Computed values

- Y₃Sb₂Te in P3̄m1: GGA-PBEsol volume 28.5 Å³ per atom
- epsilon-iron monosilicide in P2₁3, substitutional Zn on the Si site (Zn_Si), sublattice concentration 1/16: optPBE-vdW (remark: doubtful) substitution energy 1.59 eV
- CdRh₂O₄ in I4₁/amd: r²SCAN lattice constant a 6.234 Å, lattice constant c 8.813 Å
- BaScAuTe3 in P21/m, (001) surface, 9.6 Å film: r²SCAN surface energy 0.28 J/m²
- HfFe₄Ge₂ in P4₂/mnm, (100) face, 10.4 Å slab: r2SCAN+rVV10 net magnetic moment 1.46 μB per atom
- InBNP in Cm, (010) surface, 7.5 Å film: LDA ionization potential 4.83 eV
- Mg₂Cr₂O₇, (110) slab, roughly 15 angstroms thick, using the ordered phase's crystallographic axes, outermost oxygen atoms replaced by selenium: HISS largest spin moment on one atom 2.010 μB
- Ti₂VPd₈ in C2/m, (001) face, 11.9 Å slab: r²SCAN work function 3.98 eV
- ScNiAlO₄ in Imma, neutral vacancy on the Sc sublattice (V_Sc), 28-atom supercell: r2SCAN+rVV10 (remark: not the ground state; doubtful: the moment doesn't fit the electron count, so bands are partly filled on this k-mesh) calculated widest gap near the Fermi level 1.220 eV, calculated gap between filled and empty levels 0.000 eV
- AsAgSe₂ in R3̄m: r²SCAN lattice constant a 3.893 Å, lattice constant c 19.60 Å, density 6.600 g/cm³, mean distance to the nearest neighbour 2.753 Å, mean distance from As to its 6 nearest neighbours 2.728 Å [experiment: a = 3.915, c = 20.376 Å (diffraction)]
- ZrPtSe4 in C2/m, neutral Li interstitial, 36-atom cell, from the pure elements: r2SCAN-L (remark: doubtful: it includes the strain energy of another functional's geometry) formation energy -1.35 eV
- Nb₃W₃Mo₂ in Immm, (100) face, 9.0 Å slab: HSE12 work function 4.67 eV
- RuCoNi2Al4 in P4/mmm, neutral Ni-on-Co antisite, 32-atom cell, from the pure elements: GGA-PBEsol formation energy -0.13 eV
- Ru₂Ni₃Al₅ in Cmmm: vdW-DF3-opt2 volume 12.5 Å³ per atom
- Sc₈Bi₃AsTe₄ in R3̄m, neutral vacancy on the Bi sublattice (V_Bi), 32-atom supercell: WC density of states within about 0.4 eV of the Fermi level 0.632 states/eV per atom
- AuAgCuIn3 in C2/m: r2SCAN+SOC (remark: doubtful: it includes the strain energy of another functional's geometry) formation energy -0.02 eV per atom
- PdTeSe in P2₁/m, (010) face, 11.7 Å slab: HSE12s calculated band gap 0.00 eV
- In₇P₅As₂ in I4̄m2, substitutional Ge on the In site (Ge_In) (site 2 of 4), sublattice concentration 1/14: vdW-DF2 (remark: doubtful: it includes the strain energy of another functional's geometry) substitution energy 0.71 eV
- MgC2 in P42/mnm, Ru substituting for Mg, 25% Ru: LDA calculated widest gap near the Fermi level 0.420 eV, calculated gap between filled and empty levels 0.000 eV
- Ga₄As₃Bi in P4̄3m: r²SCAN lattice constant a 5.841 Å, density 5.937 g/cm³, mean distance to the nearest neighbour 2.512 Å, mean distance from As to its 4 nearest neighbours 2.493 Å
- A15 Mo₃Sn, substitutional Y on the Mo site (Y_Mo), sublattice concentration 1/24: PET-OMat-S (machine-learned potential) substitution energy 0.55 eV
- Rh₈Pd in I4/mmm, (110) face, 11.4 Å slab: WC density of states within about 0.2 eV of the Fermi level 1.631 states/eV per atom
- Sn3S4Se2 in C2/m, sheet, 2 layers: HSE06@PBE calculated band gap 1.64 eV
- Ta₂NiSi₂ in C2/m, (001) face, 8.0 Å slab: r²SCAN surface energy 2.55 J/m²